DFT results

Within PET-OMat-S (machine-learned potential), tetragonal Hf2VGe2 in P4/mbm, #127 is found to have an elastic constant C44 of 111.4 GPa, a Poisson's ratio (Hill average) of 0.253, a longitudinal speed of sound in a polycrystal of 4.968 km/s, a transverse speed of sound in a polycrystal of 2.857 km/s and an elastic Debye temperature of 364.3 K.
Within SevenNet-0 (machine-learned potential), MnAu3Cd in P21/m is found to have a volume of 18 Å³/atom.
orthorhombic RbTlAg2Te2 in Pnnm, #58 (P2/m atomic arrangement with 75% mixed pairs) was studied in HSE06 (remark: doubtful: a label or description may not fit the structure that was computed), where its energy relative to the P-3m1 order with 25% unlike pairs equals 8.040 meV/atom.
Mg5HgO6 in C2/m was studied in r2SCAN, where its volume equals 10 Å³/atom.
Within PBEsol, Mo3AsP2 in R32 (R32 order with 67% unlike pairs) is found to have a volume of 15 Å³/atom.
triclinic C28H24N2O4Te4 in P-1, #2 was studied in r2SCAN+rVV10, where its energy of formation equals -0.1 eV/atom.
hexagonal ScHfN in P-6m2, #187 was studied in PBEsol, where its volume equals 15 Å³/atom.
Within rVV10, monoclinic C4O2Te4 in P21/c, #14 (remark: without LO-TO splitting) is found to have a top optical phonon of 1610 cm-1.
orthorhombic ScCl3 in Pmmn, #59 was studied in DSH, where its computed band gap equals 6.2 eV.
Within r2SCAN+D3(BJ), monoclinic ZrTi2Se6 in C2/m, #12 ((001) in-plane biaxial strain of +2%) is found to have a volume of 24 Å³/atom.
Within r2SCAN, WCr2PtP in P4/mmm is found to have a density of 10.52 g/cm³, a mean distance to the nearest neighbour of 2.332 Å, a lattice constant a of 4.278 Å, a lattice constant c of 4.433 Å and a mean distance from the P site to its 6 nearest neighbours of 2.165 Å.
Within PBEsol, trigonal SiGe in P3m1, #156 is found to have a bulk modulus of 81 GPa.
Ba2ZnAg3Sn4 in P-4m2 (on the lattice of Ba2MgAg3Sn4) was studied in r2SCAN, where its computed band gap equals 0.0 eV.
Within LDA, orthorhombic Cs2PtTe2 in Immm, #71 (remark: doubtful: it includes the strain energy of another functional's geometry) is found to have an energy of formation of -0.8 eV/atom.
cubic UCo4Pb in F-43m, #216 was studied in PET-OMat-S (machine-learned potential), where its energy of formation equals 0.0 eV/atom.
trigonal Zr3SSe2Te3 in P3m1, #156 was studied in rMS-RPBEl (remark: doubtful: it includes the strain energy of another functional's geometry), where its energy of formation equals -1.1 eV/atom.
Within PBEsol, monoclinic NiIr2Se4 in C2/m, #12 is found to have a density of states within about 0.2 eV of the Fermi level of 0.712 states/eV per atom.
When unstrained AlAs (F-43m) is measured, the volume is 22.67 Å³/atom (diffraction). NiAs-type AlAs in P63/mmc (+1% uniaxial strain along [0001]) was studied in r2SCAN, where its volume equals 18 Å³/atom.
Within WC, tetragonal Pb4STe3 in P4/mmm, #123 (uniaxial strain ε = +2% along [001]) is found to have a computed band gap of 0.2 eV.
tetragonal TlSnBi in I4mm, #107 was studied in PBEsol, where its lowest optical phonon at the zone centre (negative if imaginary) equals 47.23 cm⁻¹.
orthorhombic InGa4P4Sb in Imm2, #44 ((001) in-plane biaxial strain of +2%) was studied in PBEsol, where its energy relative to the unstrained cell equals 5.912 meV/atom and its mean in-plane stress, positive in tension equals 2.131 GPa.
Within PET-OMAD-S (machine-learned potential), monoclinic Pb4Sn3S6Se in Cm, #8 (uniaxial strain ε = +2% along [010]) is found to have a volume of 25 Å³/atom.
orthorhombic CoCuO4 in Cmmm, #65 was studied in MACE-MPA-0 (machine-learned potential) (remark: doubtful: the cell is unstable against strain in DFT), where its bulk modulus equals 154 GPa.
In experiments on Sr2FeTaO6 (alloy, Pnma), the band gap is 2.08 eV (nanostructure, diffuse reflectance). Within HSE06, Sr2FeTaO6 in Fm-3m is found to have a computed band gap of 2.8 eV.